[MACE-MPA-0 (machine-learned potential)] Zn₃Ge₅ (R3̄m) (remark: doubtful: it relaxed to a cell whose proportions differ from the given one's by over 8%): average volume per atom = 18 Å³/atom
[r2SCAN+SOC] aluminum monoselenide (AlSe) (Fm3̄m): average volume per atom = 20 Å³/atom
[DFT (r2SCAN)] SnGe₆C (P3m1), +1.5% uniaxial deformation along [0001]: average volume per atom = 22 Å³/atom
[vdW-DF3-opt2] CaCuCN (P4/nmm): average volume per atom = 11 Å³/atom
[DFT (r2SCAN)] rock-salt GeSe (Fm-3m): average volume per atom = 22 Å³/atom [observed: GeSe (Pnma): volume = 22.91 Å³/atom (diffraction)]
[OFR2] Pt₅Ga (P2/m): average volume per atom = 15 Å³/atom
[DFT (LDA)] Na₄AlInI₆ (C2/m): average volume per atom = 33 Å³/atom
[PBEsol+D3] Cs3Li3P2 (R-3m): average volume per atom = 30 Å³/atom
[DFT (r2SCAN)] Ta4AlSi (I422): average volume per atom = 17 Å³/atom
[DFT (r2SCAN)] AuAg₂In (P4/mmm): average volume per atom = 18 Å³/atom
[hybrid DFT (HSE06)] A15 V₃Ir (Pm3̄n), +2.4% (111) biaxial strain: average volume per atom = 14 Å³/atom [observed: unstrained V3Ir (Pm-3n): volume = 13.70 Å³/atom (diffraction)]
[HISS] barium aluminum tantalate (Ba₂AlTaO₆) (P4/mmm): average volume per atom = 13 Å³/atom
[r2SCAN+SOC] V₂Ir₃In (P4/mmm): average volume per atom = 15 Å³/atom
[PET-OMAD-S (machine-learned potential)] RuSbAs (P21/c): average volume per atom = 19 Å³/atom
[vdW-DF2] Sr₃Bi₂O₈ (R3̄m): average volume per atom = 19 Å³/atom
[DFT (r2SCAN)] MgPt₂Ga (I4/mmm): average volume per atom = 15 Å³/atom
[r2SCAN+D3(BJ)] VIn₃O₄Cl₄ (Fmm2): average volume per atom = 19 Å³/atom
[DFT-PBEsol] MgY₃C (Pm3̄m): average volume per atom = 24 Å³/atom
[DFT (LDA)] ZrSn2S4Se2 (Cm): average volume per atom = 23 Å³/atom
[DFT (LDA)] ruthenium monosilicide (RuSi) (Pnma): average volume per atom = 13 Å³/atom
[optPBE-vdW] MgScPtCu (F4̄3m): average volume per atom = 17 Å³/atom
[rVV10] TiHfS₄ (P6̄m2): average volume per atom = 21 Å³/atom
[hybrid DFT (HSE06)] WMoSn (I4/mmm): average volume per atom = 18 Å³/atom
[BLYP] ZnSc₂O₄ (Fd3̄m): average volume per atom = 13 Å³/atom